In experiments on Fe2PO5 (Pnma) at ambient pressure, the ordered moment is 4.22 μB (for Fe, the larger of two iron sites, at 12.1 K). Calculations on β-Fe2PO5 in I41/amd (at 5 GPa) with DFT (r2SCAN) yield a density of states within about 0.4 eV of the Fermi level of 0.138 states/eV per atom and a largest spin moment on one atom of 3.889 μB.

Calculations on a two-dimensional (2D) nanosheet of Mg₂SnBr₆ (under an in-plane biaxial strain of -1.6%) with r²SCAN+rVV10 yield an ionization energy of 6.33 eV.

With DFT-PBEsol, we obtain for cesium manganese fluoride in Pm3̄m (constrained to the RbMnF₃ lattice) a net magnetic moment of 0.00 μB/atom.

Calculations on HgBe3S2Se2 in Pmm2 with DFT-PBEsol yield a shear modulus (Hill average) of 40.22 GPa, a Young's modulus (Hill average) of 103.0 GPa, a Poisson's ratio (Hill average) of 0.280, a longitudinal speed of sound in a polycrystal of 5.036 km/s and a transverse speed of sound in a polycrystal of 2.783 km/s.